Within B3LYP, anduoite (ruthenium diarsenide) is found to have a theoretical minimum direct energy gap of 1.90 eV.
ZrBa2S4 (space group I4/mmm, tetragonal) was studied in r2SCANh, where its theoretical minimum direct energy gap equals 1.62 eV.
Within PBE0, BaHgSe2 (space group Pmc21) (on the r2SCAN+rVV10 structure) is found to have a theoretical minimum direct energy gap of 2.20 eV. When it is measured, the band gap is 1.56 eV (optical diffuse reflectance spectroscopy).
Within r2SCAN+D3, hexagonal yttrium orthoaluminate is found to have a theoretical minimum direct energy gap of 4.76 eV.
Within optB88-vdW, δ-CsPbI3 (space group Pnma) is found to have a theoretical minimum direct energy gap of 2.47 eV.
orthorhombic barium bromide was studied in B3LYP, where its theoretical minimum direct energy gap equals 5.94 eV.
BaLa2In2Se7 (space group Pbam) (on the r2SCAN+rVV10 structure) was studied in G₀W₀@HSE06, where its theoretical minimum direct energy gap equals 1.92 eV.
β-germanium nitride (space group P6_3/m, hexagonal) was studied in B3LYP, where its theoretical minimum direct energy gap equals 3.76 eV.
Within r2SCANh, sodium trititanate (space group P2_1/m, monoclinic) (on the r2SCAN structure) is found to have a theoretical minimum direct energy gap of 4.50 eV. Experimentally, it has an optical gap of 3.7 eV (pristine, undoped, UV-vis diffuse reflectance).
Cs2SnP2Se6 (space group P21/c) was studied in B3LYP (remark: it relaxed far from the starting structure), where its theoretical minimum direct energy gap equals 3.16 eV. When it is measured, the band gap is 2.06 eV (monoclinic).
Within QSGW, natrotantite (Ta4Na2O11) (on the r2SCAN structure) is found to have a theoretical minimum direct energy gap of 6.65 eV. Experiment gives Ta4Na2O11 (R-3c) a smallest direct gap of 4.5 eV (powder, UV-vis diffuse reflectance).
Within QSGW, hexagonal perovskite Nb4Ba5O15 (on the r2SCAN structure) is found to have a theoretical minimum direct energy gap of 5.44 eV. Measurements on it find a smallest direct gap of 3.9 eV (powder, diffuse reflectance).